Computed values

r2SCAN run on hexagonal CW finished: density of states at the Fermi level with spin-orbit coupling = 0.13 per eV per atom, atomization energy per atom with SOC = 7.76 eV atom⁻¹ [experimental value: cohesive energy 8.31 eV per atom (hexagonal, atomization energy from thermochemical data at 298 K)]
r2SCAN run on Bi2ClO4Tb (P4/mmm) finished: root mean square atomic displacement (Cl, ∥ c, 298 K) = 0.137 Å, root-mean-square displacement of chlorine perpendicular to the c axis at 298 K = 0.130 Å
r2SCAN run on In5LaRh (P4/mmm) (remark: without LO-TO splitting) finished: highest-frequency Γ mode without LO–TO splitting = 179 cm-1
r2SCAN run on Ba3GdO9Re2 (P63/mmc) finished: average phonon frequency = 268 cm-1, Debye temperature from the first moment of the phonon density of states = 514 K, width of the largest phonon bandgap = 133 cm-1, vibrational zero-point energy = 49.9 meV per atom, cv at 298 K = 0.290 J/(g K)
r2SCAN run on alpha-FeP4, at 600 K finished: upper cut-off frequency enclosing 50% of the integrated spectral thermal conductivity κ(ω) for 100 nm grains = 150 cm-1, upper cut-off frequency enclosing 90% of the integrated spectral thermal conductivity κ(ω) for 100 nm grains = 260 cm-1
r2SCAN run on Ba3O13P4 (P-1) finished: mean on-site force constant Φii of Ba = 98 N/m, mean on-site force constant Φii of P = 1015 N/m, mean on-site force constant Φii of O = 352 N/m
r2SCAN run on pyrochlore O7Ti2Y2 finished: dω_max/dP = 4.8 cm-1/GPa, Grüneisen parameter of the highest-frequency mode = 1.25, smallest Gruneisen parameter of phonon modes at 50 cm-1 and above = 0.03, K0 = 204 GPa [experimental value: bulk modulus 170.7 GPa (single crystal, resonant ultrasound spectroscopy)]
HSE06 + spin-orbit coupling run on CuAl2AsSe2 (I-4m2), holes finished: (S²σ/τ)_max at T = 300 K subject to abs(S) ≥ 100 μV/K = 11 ×10¹⁰ W/(m K² s)
r2SCAN run on Ba7O24SrTi8 (I4mm), Ba 3d core-level photoemission, reference: barium, in space group 229 finished: binding energy below the valence band edge = 777.35 eV, binding energy shift ΔEB = -3.15 eV, core-level shift in the initial-state approximation = -4.89 eV, screening correction to the initial-state core-level shift = 1.73 eV
HSE06 + spin-orbit coupling run on C2H3AgN4 (C2/c), p-type carriers finished: Seebeck coefficient at 300 K and a carrier concentration of 1e+18 cm⁻³ = 724 μV K⁻¹, Seebeck coefficient at 300 K and a carrier concentration of 1e+19 cm⁻³ = 525 μV K⁻¹, Seebeck coefficient at 300 K and a carrier concentration of 1e+20 cm⁻³ = 327 μV K⁻¹, Seebeck coefficient at 300 K and a carrier concentration of 1e+21 cm⁻³ = 127 μV K⁻¹
r2SCAN run on GaInO6W (P-31c), at 300 K finished: a-axis lattice thermal conductivity = 6.7 W/(m·K), b-axis lattice thermal conductivity = 6.7 W/(m·K), phonon thermal conductivity parallel to c = 6.0 W/(m·K)
r2SCAN run on HgS2Zn (Pna21), at 300 K finished: phonon frequency below which 50% of the heat is carried = 26 cm-1, phonon frequency below which 90% of the heat is carried = 115 cm-1